DFT results

## MgScRhZn in F$\bar{4}$3m
r²SCAN results
cell parameter a: 6.420 Å
theoretical density: 5.964 g/cm3
mean nearest-neighbour (NN) spacing: 2.780 Å
shortest nearest-neighbor distance: 2.780 Å

## Li$_{2}$ZnSnSe$_{4}$ in Pc
HSE06 results
cell parameter a: 6.738 Å
cell parameter along the b axis: 7.084 Å
unit cell dimension c: 10.75 Å
observed: a = 6.685, b = 7.03 Å (single crystal, 296 K, single-crystal X-ray diffraction, on the paper's own axes)

## xifengite (Fe$_{5}$Si$_{3}$), lithium atom occupying a silicon lattice site (LiSi), substituted fraction x = 1/12
r²SCAN results
cell parameter a: 6.742 Å
unit cell dimension c: 4.654 Å
average bond length at the dopant site (11 nearest neighbors): 2.481 Å
relative change in volume per atom: 0.751 %

## SrNi$_{2}$Zn$_{3}$ in P6/mmm, platinum atom occupying a nickel lattice site (PtNi), substituted fraction x = 1/12
r²SCAN results
cell parameter a: 5.431 Å
unit cell dimension c: 3.889 Å
average bond length at the dopant site (6 nearest neighbors): 2.565 Å
relative change in volume per atom: 1.129 %